Simulation summary

* GaSbP6 [R3m, No. 160], under +2% of biaxial strain in the (0001) plane (on the ordered crystal's own axes): r²SCAN density of electronic states g(E) within roughly 0.4 eV on either side of the Fermi level 0.169 states/eV per atom
* TiSnS2Se2 [Cm, No. 8], nanosheet, 1 layer: rev-vdW-DF2 calculated band-gap energy 0.00 eV
* rutile GeO2 [P4_2/mnm, No. 136], neutral germanium vacancy, 24-atom cell: PBEsol (remark: doubtful: the moment doesn't fit the electron count, so bands are partly filled on this k-mesh) calculated widest gap in the density of states around EF 2.091 eV, calculated gap between the highest occupied and lowest unoccupied levels 0.000 eV [experiment: undoped GeO2 (rutile, P42/mnm): band gap = 4.68 eV (10 K, optical absorption)]
* MoSiC2 [P63mc], Al substituting for Si, 1 in 8: r²SCAN density of electronic states g(E) within roughly 0.4 eV on either side of the Fermi level 0.407 states/eV per atom
* SbNbSe4 [P2/m, No. 10], nanosheet, 3 layers: LDA density of electronic states g(E) within roughly 0.2 eV on either side of the Fermi level 0.194 states/eV per atom
* MoNiP [P-62m, No. 189], substitutional arsenic on the phosphorus site (3-fold site), 11.1% As: PBEsol density of electronic states g(E) within roughly 0.4 eV on either side of the Fermi level 0.662 states/eV per atom
* CoCu [P-6m2], (11-20) surface, 7.5 Å film: vdW-DF-cx magnetic moment 0.84 Bohr magnetons per atom
* Janus SnSSe [P3m1, No. 156], nanosheet, 2 layers: r2SCAN+rVV10 (remark: doubtful) EA 5.57 eV
* WMoSe2S2 [P-6m2, No. 187], neutral antisite tungsten on the selenium sublattice, 24-atom cell: PBE net spin magnetic moment per cell 2 μ_B, maximum local spin moment 1.339 μ_B
* rhombohedral GeTe, (11-20) facet, 10.6 Å film: PBEsol EA 4.30 eV [experiment: GeTe (R3m): electron affinity = 4.2 eV (2e+20 carriers per cm³, from Al-Al2O3-GeTe junction, tunnelling)]
* half-Heusler ZrCoBi: PBEsol (remark: doubtful: it includes the strain energy of another functional's geometry) formation energy per atom -0.50 eV atom⁻¹
* wurtzite InN, (11-20) facet, 7.1 Å film: PBE (remark: doubtful: it includes the strain energy of another functional's geometry) surface energy γ 1.30 J m⁻²
* MoAu5 [P-3m1]: EAM (force field) K0 155 GPa
* NbWSSe3 [P3m1], Bi substituting for Se (site 1 of 3), 1 in 12: PBE+D3(BJ) cell parameter a 3.283 Å, c 12.94 Å, average bond length at the dopant site (3 nearest neighbors) 3.037 Å, relative change in volume per atom 1.458 %
* MoSi2 [Fmmm, No. 69], neutral molybdenum vacancy, under +0.75% of biaxial strain in the (110) plane, 27-atom cell: PBE density of electronic states g(E) within roughly 0.4 eV on either side of the Fermi level 0.152 states/eV per atom
* PtPdSi2 [P2_1/m, No. 11], (010) facet, 3.6 Å film: PBE average nearest-neighbor distance ⟨dNN⟩ 2.431 Å, z_max − z_min of the slab's atomic positions 2.588 Å, separation of the closest pair of atoms 2.421 Å